DFT results

Compound & Space group & System & measured & Method & Remark & Result \\
\hline
orthorhombic Mo$_3$Si$_3$Ti$_2$(010) surface & Ibam, No. 72 & 9.7 Å film & - & r²SCAN & - & surface energy σ 2.61 J/m² \\
rhombohedral BaPtSrZn(11$\bar{2}$0) surface & R3m, No. 160 & 8.9 Å film & - & LDA & - & work function Φ 2.92 eV \\
Ti3MoRh2 & P-3m1 & Ru substituting for Rh (next to 8 Ti), 1 in 12 & - & r²SCAN & - & unit cell dimension a 4.387 Å; unit-cell edge length c 10.71 Å; average distance from the dopant site to its 8 nearest neighbors 2.655 Å; volume change per atom -0.007 % \\
hexagonal gallium sesquisulfide & - & As substitutional on S (As$_{S}$) (site 1 of 3), 1 in 18 & - & r²SCAN & doubtful & theoretical HOMO-LUMO gap 0.496 eV \\
tetragonal HgLi$_2$Se$_4$Si(100) surface & I$\bar{4}$2m, No. 121 & 8.6 Å film & - & r²SCAN & - & electron affinity (EA) 4.28 eV \\
monoclinic CuRh$_5$ & C2/m, No. 12 & - & - & MACE-MPA-0 (machine-learned potential) & - & volume 13.8 Å³/atom \\
CeNi2P2 & I4/mmm & (100) surface, 7.8 Å film & - & PBEsol & - & mean nearest-neighbour (NN) spacing 2.340 Å; slab thickness between the outermost nuclei 5.970 Å; minimum nearest-neighbour distance 2.175 Å \\
rhombohedral Ir$_3$Pt(11$\bar{2}$0) surface & R$\bar{3}$m, No. 166 & 8.2 Å film & - & HSE03 & - & density of states within about 0.2 eV of the Fermi energy 0.962 states/eV per atom \\
hexagonal Hf$_6$In$_2$Pd & P$\bar{6}$2m, No. 189 & neutral In-on-Hf antisite (In$_{Hf}$) (13-fold site), 27-atom cell, from the pure elements & - & PBEsol & - & defect formation energy 0.29 eV \\
trigonal HfS$_2$Se$_2$Ta & P3m1, No. 156 & neutral Se vacancy (V$_{Se}$) (next to 3 Hf), 24-atom cell, from the pure elements & - & r2SCAN+D3(BJ) & - & defect formation energy 3.81 eV \\
AuCo$_3$Sn$_2$ & - & film with its surfaces parallel to the (10$\bar{1}$0) planes, about 11 Å thick (on the ordered crystal's own axes) & - & mBEEF & doubtful & work function Φ 4.53 eV \\
monoclinic F$_2$H$_3$K$_5$(100) surface & C2/m, No. 12 & 11.1 Å film & - & HSE06 & - & electron affinity (EA) 0.87 eV \\
TiPSe & - & (001) film, about 12 Å thick (on the ordered crystal's own axes) & - & r²SCAN & - & density of states within about 0.2 eV of the Fermi energy 0.348 states/eV per atom \\
monoclinic AgCdGaTe$_3$(010) surface & Cm, No. 8 & 4.4 Å film & - & WC & - & VBM depth below vacuum 5.09 eV \\
ZrIBr2 & Amm2 & Se substituting for Br (site 1 of 3), 1 in 16 & - & PET-OMat-S+D3(BJ) (machine-learned potential) & - & energy of substitution 0.66 eV \\
Pd2Au & I4/mmm & Ga substituting for Au, 1 in 9 & - & LDA & doubtful: it includes the strain energy of another functional's geometry & energy of substitution -1.58 eV \\
tetragonal GaIr$_2$Ta(100) surface & I4/mmm, No. 139 & 8.0 Å film & - & r²SCAN & doubtful & density of states within about 0.2 eV of the Fermi energy 0.624 states/eV per atom \\
monoclinic Mo$_3$S$_2$Te$_6$W & Cm, No. 8 & neutral Mo-on-Te antisite (Mo$_{Te}$) (site 2 of 6), 24-atom cell, from the pure elements & - & HSE06 & doubtful: it includes the strain energy of another functional's geometry & defect formation energy 4.66 eV \\
Sc2HfZr4Ti & P4/mmm & neutral He interstitial, 32-atom cell & - & r²SCAN & - & maximum host-atom displacement 0.250 Å \\
SrAg5In & - & (100) film, about 7 Å thick, with Au for the outermost Ag & - & PBEsol & - & mean nearest-neighbour (NN) spacing 2.787 Å; vertical height h between the lowest and highest atoms 5.896 Å; nearest-neighbour distance from a substitution site to the rest of the slab 2.746 Å \\
tetragonal PdRhSc$_2$ & P4/mmm, No. 123 & - & - & PBEsol & - & elastic modulus C$_{13}$ 115.7 GPa; elastic modulus C$_{33}$ 179.2 GPa; elastic modulus C$_{44}$ 55.34 GPa; VRH Poisson's ratio 0.352; polycrystalline longitudinal sound velocity 5.149 km s⁻¹; v$_t$ (polycrystal) 2.463 km s⁻¹ \\
Pt5Al & P4/mmm & - & - & rev-vdW-DF2 & doubtful: it includes the strain energy of another functional's geometry & ΔH$_f$ -0.37 eV per atom \\
Zr2Ti3C5 & Immm & Ta substituting for Ti (site 2 of 2), 1 in 15 & - & PBEsol & - & density of states within about 0.4 eV of the Fermi energy 0.179 states/eV per atom \\
InGaS2Se & Cmc21 & - & - & rVV10 & - & average electron effective mass 0.13 m₀ \\
NbFeSe2 & P21/c & sheet, 1 layer & - & r2SCAN+D3(BJ) & - & mean nearest-neighbour (NN) spacing 2.469 Å; vertical height h between the lowest and highest atoms 4.117 Å; unit cell dimension a 6.150 Å; lattice constant b 7.914 Å \\
tetragonal CoFeNi$_4$Pt$_4$(110) surface & P4mm, No. 99 & 3.8 Å film & - & HSE06 & - & work function Φ 4.95 eV \\
Au8Ag & I4/mmm & (110) surface, 6.1 Å film & - & r²SCAN & - & mean nearest-neighbour (NN) spacing 2.870 Å; slab thickness between the outermost nuclei 4.040 Å; minimum nearest-neighbour distance 2.867 Å \\
AlCuMnPt & - & film with its surfaces parallel to the (110) planes, about 11 Å thick, with Cd for the outermost Al & - & r²SCAN & - & net spin moment 1.06 μB per atom \\
tetragonal O$_4$Sn$_2$Ti & P4$_2$/mbc, No. 135 & Na substitutional on Sn (Na$_{Sn}$), 1 in 8 & undoped O4Sn2Ti (P42/mbc): band gap = 1.5 eV (powder, surface photovoltage spectroscopy) & SCAN & - & theoretical largest E$_g$ near the Fermi energy 1.067 eV; theoretical HOMO-LUMO gap 0.000 eV \\
orthorhombic BrClH$_6$K$_4$Pd$_2$ & Imm2, No. 44 & - & - & PBEsol & doubtful & average electron effective mass 0.66 m₀ \\
trigonal Ge$_4$Si$_3$Sn$_5$ & P3m1, No. 156 & Bi substitutional on Si (Bi$_{Si}$) (next to 3 Ge and 1 Sn), 1 in 9 & - & r²SCAN & - & unit cell dimension a 4.256 Å; unit-cell edge length c 21.08 Å; average distance from the dopant site to its 4 nearest neighbors 2.886 Å; volume change per atom 2.127 % \\
tetragonal Fe$_4$Si$_3$Ti & P4/mmm, No. 123 & neutral Si-on-Ti antisite (Si$_{Ti}$), 32-atom cell & - & HSE06 & - & theoretical largest E$_g$ near the Fermi energy 0.916 eV; theoretical HOMO-LUMO gap 0.916 eV \\